ScFeGe (P-62m); PBE; total magnetic moment per atom: 0.00 μB/atom
Cs3GdSe3 (No. 176); r2SCAN+rVV10; total magnetic moment per atom: 1.00 μB/atom
PbLuAgF6 (No. 44); HSE06; calculated minimum vertical gap between the valence and conduction bands: 5.15 eV; mass density: 7.28 g cm⁻³; energy above the convex hull of competing phases: 19 meV atom⁻¹
double perovskite Sr2AlSbO6; AFQMC on the volume (against r2SCAN); AFQMC volume correction: -0.2 %
AlSiCN (No. 156); r2SCANh; formation enthalpy: -0.48 eV/atom
Ba2Zn3 (No. 43); r2SCAN; atomic volume: 29.2 Å3/atom
Mn3Fe (No. 164); PBE; compression modulus: 103 GPa
GdNbO4 (C2/c); r2SCAN; calculated minimum vertical gap between the valence and conduction bands: 4.30 eV [lab value: band gap 4.93 eV (monoclinic fergusonite, powder, UV-vis diffuse reflectance)]